Computed values

Zr₃AlC₂ MAX phase, Hg_Al, 1 out of 6 by DFT (r2SCAN) -> a 3.340 Å, lattice parameter c 19.98 Å, average bond length at the dopant site (12 nearest neighbors) 3.218 Å, volume change per atom 0.526 %
Fe₁₄CoPt in Pm3̄m, Co_Fe⁰ (site 1 of 3), supercell of 32 atoms by DFT-PBEsol -> mean density of states in a window of roughly ±0.4 eV centred on E_F 0.816 states/eV per atom, spin polarisation in the vicinity of the Fermi level 6.05 %, cell spin magnetic moment 72.87 μ_B, highest spin moment of any atom 2.597 μ_B
Rb₃FeO₃ in C2/m, N_O (5-fold site), 1 out of 12 by DFT-PBEsol -> substitutional energy 3.30 eV
yttrium indium oxide in P6₃cm, Nb_In, 1 out of 6 by SevenNet-0 (machine-learned potential) -> substitutional energy -1.51 eV
Ca2Ti2SO5 in Fmm2 by BEEF-vdW -> harmonic average of the effective mass of holes over crystal directions 2.994 m0
Ba₃Sn₂BiO₉ in P3̄m1, Bi_Sn⁰, 30-atom supercell, elemental reference states by MACE-MPA-0 (machine-learned potential) -> defect formation energy 2.05 eV
CaMg₅P₄ in P3̄m1 by DFT-PBEsol -> harmonic average of the effective mass of holes over crystal directions 0.309 m0, G_Hill 35.54 GPa, VRH-averaged elastic modulus E 89.46 GPa, elastic stiffness constant C11 117.0 GPa, elastic stiffness constant C12 49.75 GPa
La₃Mn₂Sb₃O₁₄ in R3̄m, Cu_Mn (8-fold site), 1 out of 4 by CAM-B3LYP -> theoretical energy of the lowest unoccupied state relative to the highest occupied state 3.399 eV, cell spin magnetic moment 16 μ_B, highest spin moment of any atom 4.404 μ_B
BaMgCuAs₂ in I4̄m2 by DFT-PBEsol -> mean density of states in a window of roughly ±0.4 eV centred on E_F 0.423 states/eV per atom
Cr2Mn in P-3m1, (11-20) surface, 9.8 Å film by DFT (r2SCAN) -> mean nearest-neighbor separation 2.354 Å, distance between the top and bottom atomic planes of the slab 7.787 Å, minimum atomic pair distance r_min 2.333 Å
Cr₅Al in Cmmm by BLYP (remark: doubtful) -> mean density of states in a window of roughly ±0.2 eV centred on E_F 0.388 states/eV per atom, spin polarisation in the vicinity of the Fermi level 1.87 %, highest spin moment of any atom 1.824 μ_B
chalcopyrite copper indium sulfide in I4̄2d, Hf_In, 1 out of 8 by DFT (r2SCAN) -> a 5.521 Å, lattice parameter c 11.20 Å, average bond length at the dopant site (4 nearest neighbors) 2.426 Å, volume change per atom 0.566 %
MgAg₅Ga₆ in C2/m by DFT (r2SCAN) -> ΔE_f 0.01 eV/atom
MgPb₇Se₈ in C2/m by DFT (r2SCAN) -> m_e* 0.20 m0
Hf₃Zr₃ZnBi₂ in P31m, Zn_Zr⁰, supercell of 27 atoms by DFT (r2SCAN) -> mean density of states in a window of roughly ±0.4 eV centred on E_F 0.590 states/eV per atom
LiCaAs in Pnma, (001) facet, film thickness 7.8 Å by MS0 -> ionization potential (IP) 2.76 eV
stannite Zn₂CuGaSe₄ by PET-OMAD-S (machine-learned potential) -> compression modulus 65 GPa
Z-phase TaCrN in P4/nmm, (101) surface, 11.1 Å film by DFT (r2SCAN) -> E_surf 3.77 J/m^2
CuGePSe in R3m, As substituting for Se, 1 in 13 by DFT (r2SCAN) -> a 3.841 Å, lattice parameter c 19.06 Å, average bond length at the dopant site (4 nearest neighbors) 2.325 Å, volume change per atom -0.199 %
NiCu3 in R-3m, (11-20) surface, 6.2 Å film by DFT-PBEsol -> workfunction 4.57 eV
Pd₆AuIn₈ in R3̄ by rev-vdW-DF2 -> mean density of states in a window of roughly ±0.4 eV centred on E_F 0.357 states/eV per atom
V₈Ir in I4/mmm, (110) facet, film thickness 18.8 Å by r2SCAN+SOC -> workfunction 4.86 eV
wurtzite zinc telluride, Be_Zn, 1 out of 18 by GW (G0W0@r2SCAN) -> theoretical maximum bandgap in the neighbourhood of the Fermi energy 2.568 eV, theoretical energy of the lowest unoccupied state relative to the highest occupied state 2.568 eV [lab value: ZnTe (P63mc): band gap 2.3 eV (nanostructure, micro-photoluminescence of single nanowires at room temperature)]
Sr₂MgAg₃Bi₄ in P4̄m2, V_Ag⁰ (4-fold site), supercell of 30 atoms by hybrid DFT (HSE06) -> mean density of states in a window of roughly ±0.4 eV centred on E_F 0.142 states/eV per atom